SrAg₂InGe (strontium silver indium germanide) (Imm2, No. 44)
functional: optB88-vdW
density of states N(E) averaged over approximately EF ± 0.2 eV: 0.400 states/eV per atom

VB (vanadium boride) (Pnma, No. 62), keeping the MnB lattice
functional: DFT-HSE06
density of states N(E) averaged over approximately EF ± 0.2 eV: 0.199 states/eV per atom

Sr₂AgAuCu₂Si₄ (C222, No. 21)
functional: HSEsol
density of states N(E) averaged over approximately EF ± 0.2 eV: 0.251 states/eV per atom

AgCu₂Al intermetallic (I4̄m2, No. 119)
functional: OFR2
density of states N(E) averaged over approximately EF ± 0.2 eV: 0.313 states/eV per atom
mean carrier speed at the Fermi energy: 9.867 10⁵ m/s

BaSrCu₂Si₂ (barium strontium copper silicide) (P3̄m1, No. 164)
functional: DFT-r2SCAN
density of states N(E) averaged over approximately EF ± 0.2 eV: 0.654 states/eV per atom
free-carrier plasma energy averaged over all directions: 4.700 eV
in-plane Drude plasma frequency: 5.676 eV
ħω_p,c: 1.349 eV
orientationally averaged ρλ figure of merit: 12.90 10⁻¹⁶ Ω m²
ab-plane ρ × λ: 9.157 10⁻¹⁶ Ω m²

ZnCdSe₂ (zinc cadmium selenide) (P4/mmm, No. 123)
functional: LDA (VWN)
density of states N(E) averaged over approximately EF ± 0.2 eV: 0.348 states/eV per atom
mean carrier speed at the Fermi energy: 4.161 10⁵ m/s

SnGe₃ (tin germanide) (R3̄m, No. 166), +3% uniaxial deformation along [112̄0]
functional: MS0
density of states N(E) averaged over approximately EF ± 0.2 eV: 0.042 states/eV per atom

YPd2CuGa2 (P-3m1)
functional: r²SCAN-L
density of states N(E) averaged over approximately EF ± 0.2 eV: 0.447 states/eV per atom

YPd₇ intermetallic (Fm3̄m, No. 225)
functional: DFT-r2SCAN
density of states N(E) averaged over approximately EF ± 0.2 eV: 0.982 states/eV per atom

LuRuIn₅ intermetallic (P4/mmm, No. 123)
functional: DFT-PBEsol
density of states N(E) averaged over approximately EF ± 0.2 eV: 0.395 states/eV per atom
GH: 38.49 GPa
Young's modulus E in the Hill approximation: 100.1 GPa
C11: 142.2 GPa
C12: 40.82 GPa
C13: 65.51 GPa

LaPd₄Zn intermetallic (Cmmm, No. 65)
functional: SCAN
density of states N(E) averaged over approximately EF ± 0.2 eV: 0.345 states/eV per atom

TaNi₄ intermetallic (I4/m, No. 87)
functional: DFT-HSE06
density of states N(E) averaged over approximately EF ± 0.2 eV: 0.619 states/eV per atom
GH: 79.39 GPa
Young's modulus E in the Hill approximation: 213.7 GPa
C11: 318.8 GPa
C12: 167.8 GPa
C13: 201.1 GPa

Sc₃Cu₂ intermetallic (I4/mmm, No. 139), at a pressure of 4 GPa
functional: r²SCAN+SOC
density of states N(E) averaged over approximately EF ± 0.2 eV: 1.063 states/eV per atom

full-Heusler Co₂FeAl
functional: MVS
density of states N(E) averaged over approximately EF ± 0.2 eV: 0.519 states/eV per atom
mean carrier speed at the Fermi energy: 4.297 10⁵ m/s
spin polarization near EF: -35.65 %
maximum atom-resolved spin moment: 2.988 μB
expt.: CoFe0.5Al0.5 (Pm-3m): ordered moment 2.68 μB (film, 10 nm, for Fe, 300 K, XMCD sum rules)

W₂CrFe intermetallic (Fm3̄m, No. 225)
functional: DFT-PBEsol
density of states N(E) averaged over approximately EF ± 0.2 eV: 0.720 states/eV per atom
spin polarization near EF: 37.17 %
GH: 95.94 GPa
Young's modulus E in the Hill approximation: 259.1 GPa
C11: 386.4 GPa
C12: 240.3 GPa

PtCu₂Al₂ intermetallic (Cm, No. 8)
functional: r²SCAN+rVV10+SOC
density of states N(E) averaged over approximately EF ± 0.2 eV: 0.252 states/eV per atom

NbPt₂Cu intermetallic (P4/mmm, No. 123)
functional: DFT-HSE06
density of states N(E) averaged over approximately EF ± 0.2 eV: 0.803 states/eV per atom
mean carrier speed at the Fermi energy: 3.751 10⁵ m/s

MgVN2 (R-3m)
functional: TM
density of states N(E) averaged over approximately EF ± 0.2 eV: 0.598 states/eV per atom
mean carrier speed at the Fermi energy: 2.888 10⁵ m/s

Nb₂Al intermetallic (I4/mmm, No. 139)
functional: r²SCAN+SOC
density of states N(E) averaged over approximately EF ± 0.2 eV: 1.020 states/eV per atom
mean carrier speed at the Fermi energy: 2.804 10⁵ m/s

Ca2Mg3Pd2 (C2/m), +2% biaxial strain in the (001) plane, other dimensions held
functional: DFT-r2SCAN
density of states N(E) averaged over approximately EF ± 0.2 eV: 0.495 states/eV per atom
strain energy: 5.992 meV/atom
direction-averaged in-plane stress σip (positive for tension): 1.980 GPa

Rh3AsP (I212121), +0.8% biaxial strain in the (100) plane
functional: HISS
density of states N(E) averaged over approximately EF ± 0.2 eV: 0.312 states/eV per atom
strain energy: 2.043 meV/atom
direction-averaged in-plane stress σip (positive for tension): 2.873 GPa

HfNb₂Si₂C₅ (R3m, No. 160)
functional: r²SCAN-L
density of states N(E) averaged over approximately EF ± 0.2 eV: 0.371 states/eV per atom

Nb2Ru (P-3m1)
functional: MS2
density of states N(E) averaged over approximately EF ± 0.2 eV: 0.441 states/eV per atom

V2WRu (Fm-3m), at 3 GPa
functional: DFT (LDA)
density of states N(E) averaged over approximately EF ± 0.2 eV: 0.591 states/eV per atom
mean carrier speed at the Fermi energy: 3.107 10⁵ m/s